HSE06@PBE predicts that NaTaSO2 (space group No. 123) has a theoretical Eg of 2.56 eV.
SCAN predicts that BiPSe4 (space group No. 63) has a theoretical Eg of 0.64 eV.
vdW-DF-cx gives Cd3ZnTe2Se2 (space group No. 38) (uniaxial strain ∥ [001]: -2.4%) a theoretical Eg of 0.61 eV.
GW (G0W0@PBE) predicts that Mg2PCl (space group No. 160) has a theoretical Eg of 1.12 eV.
HSE06@PBE predicts that smithsonite (ZnCO3) (space group R-3c) (-3% biaxial strain in the (10-10) plane) has a theoretical Eg of 5.79 eV.
GGA-PBE predicts that intermetallic Co2NiCu (space group No. 25) (ε_biax = -3.6% in the (001) plane, all other strains zero) has a theoretical Eg of 0.00 eV.
B3LYP predicts that cesium iodide (space group No. 221) (with the lattice vectors of TlI) has a theoretical Eg of 5.24 eV. Measurements on CsI (B2 (CsCl type), Pm-3m) find a band gap of 6.4 eV (at zero pressure).
HSE06@PBE predicts that Y2O2Te (space group I4/mmm) (+2% biaxial strain in the (001) plane, other dimensions held) has a theoretical Eg of 1.71 eV.
HSE06@PBE predicts that a 2D sheet of calcium chloride (in-plane uniaxial ε = -3%, ⊥ shortest lattice translation) has a theoretical Eg of 7.53 eV.
r²SCAN predicts that Hf3Zr2N5 (hafnium zirconium nitride) (space group No. 12) (uniaxial strain ∥ [100]: -2%) has a theoretical Eg of 0.00 eV.
HSE06@PBE gives Zr2As3PS12 (space group No. 6) a theoretical Eg of 2.17 eV.
PBE0 predicts that KTlBr2 (potassium thallium bromide) (space group No. 164) has a theoretical Eg of 4.85 eV.
HSE06@PBE gives In3GaSe3S (space group No. 156) ((0001) in-plane biaxial strain of +0.75%) a theoretical Eg of 0.95 eV.
SCAN predicts that TlAuO (thallium gold oxide) (space group No. 67) has a theoretical Eg of 0.00 eV.
PBE0 gives Zn4HgS5 (space group I-4m2) (on the lattice of Cd4HgS5) a theoretical Eg of 2.17 eV.
GGA-PBEsol gives Li2Fe3TeO8 (space group No. 186) (3 GPa) a theoretical Eg of 0.00 eV.
GW (G0W0@LDA) predicts that rhombohedral barium titanate ((0001) in-plane biaxial strain of -1.2%) has a theoretical Eg of 4.13 eV. As measured, unstrained BaTiO3 (P4mm) has a band gap of 3.1 eV (single crystal).
PW91 predicts that HfTi2Ta3N6 (hafnium titanium tantalum nitride) (space group No. 25) (uniaxial strain ∥ [001]: -0.75%) has a theoretical Eg of 0.00 eV.
HSE06@PBE predicts that Cd4ZnSeS4 (space group No. 8) has a theoretical Eg of 1.94 eV.
GGA-PBEsol predicts that orthorhombic La2TiO5 (+2.4% axial strain along [100] at fixed cross-section) has a theoretical Eg of 3.38 eV.
HSE06 gives a sheet of TiSeTe a theoretical Eg of 0.96 eV.
PBEsol+U predicts that Cd2VAsO7 (space group No. 8) has a theoretical Eg of 2.90 eV.
GGA-PBEsol predicts that MgZn2O3 (magnesium zinc oxide) (space group No. 119) ((100) in-plane biaxial strain of -0.5%) has a theoretical Eg of 1.37 eV. As measured, MgZn2O3 (alloy, P63mc) has a band gap of 3.99 eV (film, optical transmission).
GGA-PBE predicts that intermetallic CoCu3 (space group No. 65) (uniaxial strain ∥ [100]: +3%) has a theoretical Eg of 0.00 eV.